Computed values

Formula  Space group  measured  Theory  Remark  G_iso [GPa]  Polycrystalline elastic modulus E [GPa]  Polycrystalline Poisson's ratio ν  Elastic modulus C11 [GPa]  Elastic modulus C12 [GPa]  Elastic modulus C13 [GPa]
Cs2AgBiCl6 double perovskite  Fm-3m  C11 = 42.8 GPa (single crystal, 293 K, Brillouin light scattering), C12 = 21.2 GPa (single crystal, 293 K, Brillouin light scattering)  GGA-PBEsol  -  10.0  27.1  0.350  48.5  20.8  20.8
Ni2Si  Pnma  Young's modulus = 160.88 GPa  vdW-DF-cx  -  66.9  181  0.356  251  158  154
åkermanite (Ca2MgSi2O7)  -  C11 = 175 GPa (295 K, piezoelectric resonance), C13 = 66 GPa (295 K, piezoelectric resonance)  revPBE+D3  -  38.0  99.9  0.315  147  80.6  50.1
half-Heusler HfNiSn  -  shear modulus = 65.9 GPa (half-Heusler, isotropic polycrystal, printed as c44, RUS), Young's modulus = 161.1 GPa (half-Heusler, polycrystal, RUS), Poisson's ratio = 0.223 (half-Heusler, polycrystal, RUS)  HSE  -  87.4  217  0.239  264  75.5  75.5
C1 Co1 O3  R-3c  -  r²SCAN+D3  D3 may have made this false  62.2  163  0.306  273  122  88.8
Hg1 In2 Te4  I-42m  C11 = 43.1 GPa (defect stannite, single crystal, 77 K or room temperature, ultrasonic pulse superposition), C12 = 25.4 GPa (defect stannite, single crystal, ultrasonic pulse superposition), C13 = 21.8 GPa (defect stannite, single crystal, 77 K, ultrasonic)  HSE  -  14.3  35.9  0.258  38.0  23.3  16.5
L12 FeNi3  Pm-3m  C11 = 246 GPa (298 K), C12 = 148 GPa (298 K)  PBE+D3  -  107  274  0.286  302  169  169
YbAgGe  P-62m  C11 = 61.8 GPa (hexagonal, single crystal, 4.2 K, zero field, ultrasonic phase comparison)  vdW-DF-cx  -  37.2  96.7  0.298  119  50.9  67.5